Simulation summary

Within DFT-LDA, NbRu4Al3 [Pmmm] is found to have a cell volume per atom of 13.6 Å3/atom.
V₂MnOs₂ [I4mm, tetragonal] was studied in HSE, where its cell volume per atom equals 12.9 Å3/atom.
Within AM05, NaCl-type cadmium monosulfide is found to have a cell volume per atom of 19.9 Å3/atom. Experiment gives CdS (F-43m) a volume of 24.81 Å³/atom (diffraction).
Within HISS+SOC, CaBiSe₃ [C2/m, monoclinic] is found to have a cell volume per atom of 31.4 Å3/atom.